First-principles data

PET-MAD-S 1.6 (machine-learned potential) predicts that In$_{2}$Sn$_{2}$IBr$_{5}$ (space group Cm) has an isotropic shear modulus μ (Hill approximation) of 3.24 GPa, an E$_{Hill}$ of 8.80 GPa, a highest Γ-point phonon frequency of the simulation cell of 162.7 1/cm, an energy relative to the composition-weighted average of InSnI$_{3}$ and InSnBr$_{3}$ in their C2/m forms of 1.606 meV atom⁻¹, an isotropic Poisson ratio (VRH) of 0.356 and a longitudinal acoustic velocity (polycrystalline average) of 1.814 km/s.
PBEsol gives HfSi (hafnium monosilicide) (space group F$\bar{4}$3m) an energy difference ΔE with respect to the Cmcm phase of 1496 meV atom⁻¹.
PBEsol predicts that ScRhNi2 (space group P4/mmm) has a near-Fermi-level density of states (DOS, window half-width ≈ 0.4 eV) of 1.093 states/eV per atom, a spin polarisation near the Fermi level of -14.99 % and a largest atomic spin magnetic moment of 0.305 μB.
M06 predicts that NaCuF$_{6}$ (space group R$\bar{3}$m) (at 1.5 GPa) has a calculated band gap of 3.03 eV.
HSE12s predicts that Sn3CGe2 (space group I-4m2) has a Debye temperature (elastic) of 314.0 K.
WC predicts that Mg$_{2}$OS (space group Pmmn) has a calculated band gap of 3.21 eV.
HSE06 gives In2GaN3 (space group P-3m1) (+0.75% uniaxial strain along [0001]) a calculated band gap of 1.45 eV.
PBEsol gives SrN3Cl (space group P21/m) a lowest zone-center optical phonon frequency (negative if imaginary) of 79.71 1/cm, a ⟨ε$_{∞}$⟩ of 3.330 and a long-wavelength index of refraction (isotropic average) of 1.825.
SCAN0 predicts that HgTl$_{2}$PbBr$_{4}$ (space group C2/m) (-1.5% biaxial strain in the (010) plane) has a calculated lowest direct bandgap of 3.767 eV.
PET-MAD-S 1.6 (machine-learned potential) gives FrLuTe$_{2}$ (space group P6$_{3}$/mmc) an average volume per atom of 38.8 Å^3/atom.
r2SCAN gives Zr$_{2}$AgAl$_{2}$ (space group P4/mbm) an E$_{f}$ of -0.41 eV/atom.
r2SCAN gives TlCoCl3 (space group P63/mmc) (-2.4% biaxial strain in the (10-10) plane, other dimensions held) a net magnetization of 0.60 μB per atom.
PBEsol predicts that WPt$_{2}$Ni (space group Pmmm) has a K$_{0}$ of 298 GPa.
LDA gives SrHfF$_{6}$ (space group Fm$\bar{3}$m) (on the lattice of CaHfF6) a ⟨ε$_{∞}$⟩ of 1.969, a long-wavelength index of refraction (isotropic average) of 1.403 and an optical anisotropy Δn (n$_{e}$ − n$_{o}$) of 0.000.
SevenNet-0 (machine-learned potential) predicts that SrCO$_{3}$ (strontium carbonate) (space group R3m) (-0.75% uniaxial strain along [0001]) has an average volume per atom of 13.4 Å^3/atom. In the lab, unstrained SrCO3 (Pnma) shows a volume of 12.95 Å³/atom (diffraction).
PET-OMat-S (machine-learned potential) predicts that FeC$_{2}$ (iron dicarbide) (space group Immm) has an average volume per atom of 7.8 Å^3/atom.
HISS gives CsNaPdO$_{2}$ (space group C2/m) an average volume per atom of 19.2 Å^3/atom.
r2SCAN predicts that BiTaO$_{4}$ (bismuth tantalate) (space group C2/c) has a ⟨ε$_{∞}$⟩ of 5.732 and a long-wavelength index of refraction (isotropic average) of 2.394.
r2SCAN gives RbLiBr2 (space group R-3m) an average volume per atom of 29.9 Å^3/atom. As measured, RbLiBr2 (Cmcm) has a volume of 31.56 Å³/atom (diffraction).
r2SCAN gives AlYO$_{3}$ (space group P2$_{1}$/m) a lowest zone-center optical phonon frequency (negative if imaginary) of -300.1 1/cm, a ⟨ε$_{∞}$⟩ of 3.379 and a long-wavelength index of refraction (isotropic average) of 1.838. When AlYO3 (orthorhombic distorted perovskite (Pbnm), Pnma) is measured, the electronic permittivity is 3.7 (single crystal, along c, 300 K, spectroscopic ellipsometry). When AlYO3 (orthorhombic, Pnma) is measured, the refractive index is 1.938 (single crystal, at 589 nm, birefringent).
PBEsol+D3 predicts that BaCa3H4N4 (space group I4mm) (remark: doubtful: the cell and its end members may not have kept one structure) has an energy relative to the composition-weighted average of BaHN and CaHN in their I4mm forms of 56.41 meV atom⁻¹.
HSE06 gives ilmenite-type magnesium metagermanate (space group R$\bar{3}$) (+3% biaxial strain in the (10-10) plane, other dimensions held) a calculated band gap of 5.34 eV. In experiments on unstrained MgGeO3 (Pbca), the optical gap is 5.68 eV (polycrystal, 295 K, diffuse reflectance).
PET-OMat-S+D3(BJ) (machine-learned potential) gives Hg$_{2}$Ge$_{2}$P$_{3}$Sb (space group C2) an E$_{f}$ of 0.10 eV/atom.
LDA predicts that Ti$_{4}$ZnCoN$_{2}$ (space group Amm2) (-1.2% biaxial strain in the (010) plane) has a near-Fermi-level density of states (DOS, window half-width ≈ 0.2 eV) of 0.592 states/eV per atom.